DFT results

HfPtS3Se, P substituting for Se in a sheet, 25% P / HSE06 hybrid DFT / calculated width of the largest electronic gap close to E$_{F}$: 1.426 eV / calculated energy gap between occupied and unoccupied states: 1.426 eV / net spin magnetisation per cell: 1 μB / largest atomic spin magnetic moment: 0.419 μB
Tl$_{2}$SrO$_{2}$ in R$\bar{3}$m, Pb atom occupying a Tl lattice site ($\mathrm{Pb_{Tl}}$), 1 in 14 / HSE06+D3(BJ) / calculated width of the largest electronic gap close to E$_{F}$: 2.403 eV / calculated energy gap between occupied and unoccupied states: 0.000 eV
15R-SiC in R3m, Mo substituting for Si (site 5 of 5), 2.86% Mo / r2SCANh / calculated width of the largest electronic gap close to E$_{F}$: 1.784 eV / calculated energy gap between occupied and unoccupied states: 1.784 eV / net spin magnetisation per cell: 2 μB / largest atomic spin magnetic moment: 1.147 μB; vs measured: undoped SiC (15-layer polytype, R3m): band gap = 2.99 eV (optical)
CdIn2O4 in I41/amd, Ca substituting for Cd, 1 in 4 / HSE06 hybrid DFT / calculated width of the largest electronic gap close to E$_{F}$: 2.751 eV / calculated energy gap between occupied and unoccupied states: 2.751 eV
SnAgBaNaSe$_{4}$ in I$\bar{4}$, Sr atom occupying a Na lattice site ($\mathrm{Sr_{Na}}$), 1 in 4 / HSE06 hybrid DFT (remark: doubtful: a missing or small moment may come from starting with too little spin, or none) / calculated width of the largest electronic gap close to E$_{F}$: 1.486 eV / calculated energy gap between occupied and unoccupied states: 0.000 eV
vanadia in P2$_{1}$/c, N atom occupying an O lattice site ($\mathrm{N_{O}}$) (site 3 of 3), 10% N / vdW-DF2 / calculated width of the largest electronic gap close to E$_{F}$: 0.646 eV / calculated energy gap between occupied and unoccupied states: 0.542 eV; vs measured: undoped V2O5 (Pmmn): band gap = 2.24 eV (single crystal)
Sc$_{7}$YN$_{8}$ in Fm$\bar{3}$m / HSE06 hybrid DFT / calculated width of the largest electronic gap close to E$_{F}$: 0.895 eV / calculated energy gap between occupied and unoccupied states: 0.895 eV
strontium orthostannate in Cmce, P atom occupying a Sn lattice site ($\mathrm{P_{Sn}}$), 1 in 4 / HSE06 hybrid DFT / calculated width of the largest electronic gap close to E$_{F}$: 3.761 eV / calculated energy gap between occupied and unoccupied states: 0.000 eV; vs measured: undoped Sr2SnO4 (Cmce): optical gap = 4.6 eV (roughly, at an unstated temperature, by optical absorption)
B$_{5}$N$_{2}$PAs$_{2}$ in Cm, neutral N-site vacancy ($\mathrm{V_{N}}$) (site 1 of 2), 30-atom cell / HSE06 hybrid DFT / calculated width of the largest electronic gap close to E$_{F}$: 0.572 eV / calculated energy gap between occupied and unoccupied states: 0.519 eV / net spin magnetisation per cell: 1 μB / largest atomic spin magnetic moment: 0.250 μB
β-selenium(IV) oxide, As atom occupying a Se lattice site ($\mathrm{As_{Se}}$) (site 1 of 2), 1 in 8 / HSE06 hybrid DFT / calculated width of the largest electronic gap close to E$_{F}$: 2.754 eV / calculated energy gap between occupied and unoccupied states: 1.654 eV / net spin magnetisation per cell: 1 μB / largest atomic spin magnetic moment: 0.259 μB
AlGaInAs$_{3}$ in P3m1, Se atom occupying an As lattice site ($\mathrm{Se_{As}}$) (next to 1 Al and 3 Ga), 1 in 12 / HSE06 hybrid DFT / calculated width of the largest electronic gap close to E$_{F}$: 0.611 eV / calculated energy gap between occupied and unoccupied states: 0.000 eV
CdAt$_{2}$ in C2/m / DFT-LDA / calculated width of the largest electronic gap close to E$_{F}$: 1.030 eV / calculated energy gap between occupied and unoccupied states: 1.030 eV
Nb$_{2}$ZrMgO$_{8}$ in C2, neutral Mg antisite on the Nb site ($\mathrm{Mg_{Nb}}$) (site 1 of 2), 24-atom cell / DD-r2SCANH (remark: doubtful) / calculated width of the largest electronic gap close to E$_{F}$: 2.173 eV
lanthanum fluoride sulfide in P4/nmm, Br atom occupying a F lattice site ($\mathrm{Br_{F}}$), 12.5% Br / DFT-LDA / calculated width of the largest electronic gap close to E$_{F}$: 0.832 eV / calculated energy gap between occupied and unoccupied states: 0.832 eV; vs measured: undoped LaSF (tetragonal, PbFCl type, P4/nmm): optical gap = 3.0 eV (diffuse reflectance)
CrRb$_{3}$H$_{6}$ in Fm$\bar{3}$m / HSE06 hybrid DFT / calculated width of the largest electronic gap close to E$_{F}$: 4.571 eV / calculated energy gap between occupied and unoccupied states: 4.571 eV / largest atomic spin magnetic moment: 2.997 μB
Al6C3N2 in R-3m, Zn substituting for Al (next to 1 C and 3 N), 1 in 24 / r2SCAN meta-GGA / calculated width of the largest electronic gap close to E$_{F}$: 0.507 eV / calculated energy gap between occupied and unoccupied states: 0.000 eV
alpha-silver gallium oxide / MS1 / calculated width of the largest electronic gap close to E$_{F}$: 0.737 eV / calculated energy gap between occupied and unoccupied states: 0.737 eV; vs measured: band gap = 2.38 eV (α, delafossite)
ZnHgSeTe in Pm / TPSSh / calculated width of the largest electronic gap close to E$_{F}$: 0.569 eV / calculated energy gap between occupied and unoccupied states: 0.569 eV
In$_{2}$BP$_{3}$ in I$\bar{4}$m2 / PBEsol0 / calculated width of the largest electronic gap close to E$_{F}$: 1.629 eV / calculated energy gap between occupied and unoccupied states: 1.629 eV
sodium hexachloromolybdate(III) in P$\bar{3}$1c, vanadium atom occupying a Mo lattice site, 1 in 4 / HSE06 hybrid DFT (remark: doubtful) / calculated width of the largest electronic gap close to E$_{F}$: 2.009 eV
Zn$_{2}$SeTe in P3m1, neutral Te interstitial ($\mathrm{Te_{i}}$), 36-atom cell / DFT-LDA / calculated width of the largest electronic gap close to E$_{F}$: 0.462 eV / calculated energy gap between occupied and unoccupied states: 0.462 eV; vs measured: undoped ZnSe0.5Te0.5 (alloy, F-43m): band gap = 2.3 eV
double perovskite LuBa$_{2}$SbO$_{6}$ / HISS / calculated width of the largest electronic gap close to E$_{F}$: 6.455 eV / calculated energy gap between occupied and unoccupied states: 6.455 eV
silver tricyanomethanide in Ima2, Cu atom occupying an Ag lattice site ($\mathrm{Cu_{Ag}}$), 1 in 4 / DD-r2SCANH / calculated width of the largest electronic gap close to E$_{F}$: 5.399 eV / calculated energy gap between occupied and unoccupied states: 5.399 eV
K4BeP2 in R-3m, As substituting for P, 1 in 14 / r2SCAN+D3(BJ)-ATM / calculated width of the largest electronic gap close to E$_{F}$: 1.592 eV / calculated energy gap between occupied and unoccupied states: 1.592 eV
Fr$_{3}$HCl$_{2}$ in P$\bar{3}$m1, Cs atom occupying a Fr lattice site ($\mathrm{Cs_{Fr}}$) (next to 3 Cl and 3 H), 1 in 12 / r2SCAN0 / calculated width of the largest electronic gap close to E$_{F}$: 4.524 eV / calculated energy gap between occupied and unoccupied states: 4.524 eV
Bi$_{2}$SSeI$_{2}$, Cl atom occupying an I lattice site ($\mathrm{Cl_{I}}$) (site 2 of 2) in a sheet, 1 in 12 / HSE06 hybrid DFT / calculated width of the largest electronic gap close to E$_{F}$: 2.223 eV / calculated energy gap between occupied and unoccupied states: 2.223 eV
hexagonal zinc(II) sulfide, Te atom occupying a S lattice site ($\mathrm{Te_{S}}$), 25% Te / QSGW / calculated width of the largest electronic gap close to E$_{F}$: 1.919 eV / calculated energy gap between occupied and unoccupied states: 1.919 eV; vs measured: undoped ZnS (2H, P63mc): band gap = 3.91 eV (2 K, gap at Gamma)
SnLa$_{2}$CaO$_{6}$ in R$\bar{3}$, Ta atom occupying a Sn lattice site ($\mathrm{Ta_{Sn}}$), 1 in 4 / HSE06 hybrid DFT / calculated width of the largest electronic gap close to E$_{F}$: 4.018 eV / calculated energy gap between occupied and unoccupied states: 1.761 eV / net spin magnetisation per cell: 1 μB / largest atomic spin magnetic moment: 0.561 μB
MgPbSnSe3 in P3m1 / HSE06 hybrid DFT / calculated width of the largest electronic gap close to E$_{F}$: 0.557 eV / calculated energy gap between occupied and unoccupied states: 0.557 eV
thortveitite-type scandium disilicate, Ge atom occupying a Sc lattice site ($\mathrm{Ge_{Sc}}$), 1 in 6 / HSE06 hybrid DFT / calculated width of the largest electronic gap close to E$_{F}$: 2.761 eV / calculated energy gap between occupied and unoccupied states: 1.573 eV / net spin magnetisation per cell: 1 μB / largest atomic spin magnetic moment: 0.385 μB
La$_{2}$MgGeO$_{6}$ in R$\bar{3}$, Ni atom occupying a Ge lattice site ($\mathrm{Ni_{Ge}}$), 1 in 4 / HSE06 hybrid DFT (remark: doubtful) / calculated width of the largest electronic gap close to E$_{F}$: 3.509 eV
Cd$_{3}$STe$_{2}$ in P3m1, P atom occupying a S lattice site ($\mathrm{P_{S}}$), 1 in 4 / HSE06 hybrid DFT / calculated width of the largest electronic gap close to E$_{F}$: 1.203 eV / calculated energy gap between occupied and unoccupied states: 0.000 eV